First-principles data

GGA-PBEsol predicts that Ru8Si (I4/mmm) (-1.2% uniaxial strain along [110]) has an electronic DOS in a window of about ±0.2 eV centered on the Fermi energy of 0.912 states/eV per atom, an energy relative to the unstrained structure of 1.903 meV per atom and a uniaxial tensile stress (negative in compression) of -3.888 GPa.
AM05 predicts that monoclinic LaAg2SbTe3S (Pm, #6) has a calculated energy gap of 0.00 eV.
r2SCAN+D4 gives orthorhombic Sb4N6O (Pnnm, #58) a mean atomic volume of 21.1 Å3/atom.
r²SCAN gives hexagonal MnTiAs (P-62m, #189) (spins up-up-down) an electronic DOS in a window of about ±0.2 eV centered on the Fermi energy of 0.571 states/eV per atom, a spin polarization around the Fermi energy of -2.96 % and a largest single-site spin moment (m_max) of 3.146 μ_B.
HSE predicts that triclinic FeCuBr2I2 (P1, #1) has an orientationally averaged effective hole mass (harmonic average) of 2.180 m₀ and a largest single-site spin moment (m_max) of 3.930 μ_B.
MACE-MPA-0 (machine-learned potential) gives rock-salt InSb (Fm-3m) (at 1 GPa) a mean atomic volume of 28.0 Å3/atom. As measured, InSb (F-43m) at ambient pressure has a volume of 33.85 Å³/atom (diffraction).
GGA-PBEsol predicts that NbMoO5 (P4/nmm) has a mean atomic volume of 13.9 Å3/atom.
LDA (VWN) gives hexagonal Al6Ga2Fe (P-62m, #189) (spins up-up-down) (remark: doubtful: it includes the strain energy of another functional's geometry) a total energy with respect to the ferromagnetically initialised state of -1.536 meV per Fe atom.
MACE-MPA-0 (machine-learned potential) gives orthorhombic TaGaCa4O8 (Cmmm, #65) (remark: without LO-TO splitting) a highest phonon wavenumber at q = 0 (without LO–TO splitting) of 867 cm^-1.
GGA-PBEsol predicts that orthorhombic In5GaN3Sb3 (Pmm2, #25) has a crystal density of 6.838 g/cm3, a ⟨dNN⟩ of 2.372 angstrom, a cell parameter a of 3.449 angstrom, a length of lattice vector b of 13.79 angstrom, a lattice parameter c of 5.369 angstrom and an average nearest-neighbor distance at the 4-coordinate N site of 2.173 angstrom.
optB88-vdW+SOC gives tetragonal Ni5Fe3 (P4/mmm, #123) an electronic DOS in a window of about ±0.2 eV centered on the Fermi energy of 0.794 states/eV per atom, a largest single-site spin moment (m_max) of 2.514 μ_B and a maximum on-site orbital magnetic moment (absolute value) of 0.052 μ_B.
LDA gives Y3CoZn2 (P4/mmm) a mean atomic volume of 19.6 Å3/atom.